{"compound": "Ruddlesden-Popper ZrBa₂O₄", "space_group": "No. 139", "method": "DFT-HSE06", "calculated Eg (direct) [eV]": 4.809, "shear modulus (VRH average) [GPa]": 60.55, "polycrystalline Young's modulus (Hill) [GPa]": 154.8, "single-crystal elastic constant C11 [GPa]": 227.6, "single-crystal elastic constant C12 [GPa]": 57.40, "single-crystal elastic constant C13 [GPa]": 70.88}
{"compound": "fluorite calcium fluoride", "system": "uniaxial strain ∥ [111]: -0.5%", "method": "mBJ", "calculated Eg (direct) [eV]": 10.23, "expt.": "unstrained CaF2 (Fm-3m): smallest direct gap = 12.1 eV (far-UV reflectance)"}
{"compound": "Al₂LuLaO₆", "space_group": "No. 123", "system": "at a pressure of 6 GPa", "method": "SCAN0", "calculated Eg (direct) [eV]": 6.326}
{"compound": "ZnLiNaTe₂", "space_group": "No. 119", "method": "DFT-r2SCAN", "calculated Eg (direct) [eV]": 1.893}